Calculated properties

With HSE06, we obtain for a neutral Ba vacancy (V_{Ba}) in NaCl-type barium monotelluride (cell size N_atoms = 32) a theoretical max. energy gap near E_F of 2.154 eV, a theoretical E_gap (HOMO-LUMO) of 0.000 eV, a net spin magnetic moment per cell of 2 μ_B and a highest spin magnetic moment among all atomic sites of 0.118 μ_B. With r²SCAN, we obtain for a neutral Ge vacancy (V_{Ge}) (site 1 of 2) in SnGe2Si3N8 (space group Pm) (cell size N_atoms = 28) a theoretical max. energy gap near E_F of 1.244 eV and a theoretical E_gap (HOMO-LUMO) of 0.000 eV. Calculations on potassium iodide (space group Immm) (biaxially strained by -2.25% in the (110) plane) with HSE06@PBE yield a theoretical max. energy gap near E_F of 4.912 eV and a theoretical E_gap (HOMO-LUMO) of 4.912 eV. As measured, unstrained KI (B1 (NaCl-type), Fm-3m) has a band gap of 6.2 eV. With r²SCAN, we obtain for a S substitutional on Se (S_{Se}) (2-fold site) in Ba3SrH6N2Se12 (space group P-6) (site fraction 1/12) a theoretical max. energy gap near E_F of 0.854 eV and a theoretical E_gap (HOMO-LUMO) of 0.329 eV. Calculations on CuAlSiSe4 (space group I-4) with HSE06 yield a theoretical max. energy gap near E_F of 2.879 eV and a theoretical E_gap (HOMO-LUMO) of 2.879 eV. With PBEsol0, we obtain for Mg3ZnO4 (space group P4/mmm) a theoretical max. energy gap near E_F of 4.931 eV and a theoretical E_gap (HOMO-LUMO) of 4.931 eV. With HSEsol, we obtain for F substituting for O in layered LiCoO2 (space group R-3m) (1 in 14) a theoretical max. energy gap near E_F of 1.666 eV, a theoretical E_gap (HOMO-LUMO) of 0.994 eV, a net spin magnetic moment per cell of 1 μ_B and a highest spin magnetic moment among all atomic sites of 0.371 μ_B. With SCAN, we obtain for a neutral Ga vacancy (V_{Ga}) (site 4 of 6) in Ga3P2As (space group Cm) (cell size N_atoms = 36) a theoretical max. energy gap near E_F of 1.057 eV and a theoretical E_gap (HOMO-LUMO) of 0.000 eV. Calculations on a Hf substitutional on Zr (Hf_{Zr}) in t-zirconium(IV) oxide (site fraction 1/8) with HSE06@PBE yield a theoretical max. energy gap near E_F of 6.105 eV and a theoretical E_gap (HOMO-LUMO) of 6.105 eV. In experiments on undoped ZrO2 (tetragonal, P42/nmc), the band gap is 5.8 eV. Calculations on an Al substitutional on Ge (Al_{Ge}) in Ge2SiN4 (space group I-42d) (site fraction 1/8) with PBEsol yield a theoretical max. energy gap near E_F of 2.550 eV and a theoretical E_gap (HOMO-LUMO) of 0.000 eV. Calculations on a neutral Al vacancy (V_{Al}) in zinc-blende aluminium arsenide (space group F-43m) (cell size N_atoms = 32) with PBE+D3(BJ) (remark: doubtful: the moment doesn't fit the electron count, so bands are partly filled on this k-mesh) yield a theoretical max. energy gap near E_F of 1.288 eV and a theoretical E_gap (HOMO-LUMO) of 0.000 eV. In the lab, undoped AlAs (zinc blende, F-43m) shows a band gap of 2.2 eV (300 K). With HSE06@PBE, we obtain for In3GaSe3S (space group P3m1) a theoretical max. energy gap near E_F of 1.038 eV and a theoretical E_gap (HOMO-LUMO) of 1.038 eV. With PBE+D3, we obtain for a neutral Zn antisite on the Cd site (Zn_{Cd}) in CdZn2S2Se (space group Imm2) (cell size N_atoms = 30) a theoretical max. energy gap near E_F of 1.311 eV and a theoretical E_gap (HOMO-LUMO) of 1.311 eV. Calculations on a Bi substitutional on Si (Bi_{Si}) in Mg2GeSiN4 (space group Pc) (site fraction 1/4) with PBE0@PBE yield a theoretical max. energy gap near E_F of 1.785 eV, a theoretical E_gap (HOMO-LUMO) of 1.623 eV, a net spin magnetic moment per cell of 0.999 μ_B and a highest spin magnetic moment among all atomic sites of 0.114 μ_B. Calculations on In2GaAlP4 (space group P3m1) with HSE03 yield a theoretical max. energy gap near E_F of 1.596 eV and a theoretical E_gap (HOMO-LUMO) of 1.596 eV. Experimentally, Al0.25Ga0.25In0.5P (alloy, F-43m) has a band gap of 2.25 eV (disordered alloy, at direct-indirect crossover composition). With HSE06, we obtain for N substituting for O (1-fold site) in tetragonal PbTiO3 (space group P4mm) (16.7% N) a theoretical max. energy gap near E_F of 1.528 eV, a theoretical E_gap (HOMO-LUMO) of 0.000 eV and a highest spin magnetic moment among all atomic sites of 0.534 μ_B. With PBE, we obtain for Ga3Al4As7 (space group Cm) a theoretical max. energy gap near E_F of 0.781 eV and a theoretical E_gap (HOMO-LUMO) of 0.781 eV. Calculations on a neutral C vacancy (V_{C}) in ScInCS (space group P3m1) (cell size N_atoms = 36) with AM05 yield a theoretical max. energy gap near E_F of 0.482 eV and a theoretical E_gap (HOMO-LUMO) of 0.000 eV. Calculations on LiCuIn2Se4 (space group I-4) with r2SCAN0 yield a theoretical max. energy gap near E_F of 2.269 eV and a theoretical E_gap (HOMO-LUMO) of 2.269 eV. As measured, LiCuIn2Se4 (alloy, I-42d) has a band gap of 1.5 eV. Calculations on Ge2CO2 (space group I-4m2) (-0.5% biaxial strain in the (001) plane, indexed on the ordered cell) with r²SCAN yield a theoretical max. energy gap near E_F of 1.905 eV and a theoretical E_gap (HOMO-LUMO) of 1.905 eV. With PBE, we obtain for a neutral O interstitial defect (O_{i}) in Sb4Se3Te3 (space group P1) (cell size N_atoms = 30) a theoretical max. energy gap near E_F of 0.393 eV and a theoretical E_gap (HOMO-LUMO) of 0.393 eV. Experiment gives undoped Sb2Se1.5Te1.5 (alloy) an optical gap of 0.09 eV (optical properties). With PBEsol, we obtain for a neutral Cr vacancy (V_{Cr}) in lithium chromium titanium oxide (space group Imma) (cell size N_atoms = 28) (remark: doubtful: the moment doesn't fit the electron count, so bands are partly filled on this k-mesh) a theoretical max. energy gap near E_F of 0.942 eV and a theoretical E_gap (HOMO-LUMO) of 0.000 eV. Calculations on a neutral O vacancy (V_{O}) (next to 3 Si) in magnesium metasilicate (space group C2/m) (cell size N_atoms = 30) with HSE06@PBE yield a theoretical max. energy gap near E_F of 4.215 eV and a theoretical E_gap (HOMO-LUMO) of 4.215 eV. In experiments on undoped MgSiO3 (enstatite, Pbca), the band gap is 8.8 eV (300 K, normal-incidence specular reflectance). Calculations on an Al substitutional on Cd (Al_{Cd}) (next to 4 S) in Cd2Zn2S3Se (space group Cm) (site fraction 1/8) with PBE yield a theoretical max. energy gap near E_F of 1.308 eV and a theoretical E_gap (HOMO-LUMO) of 0.000 eV.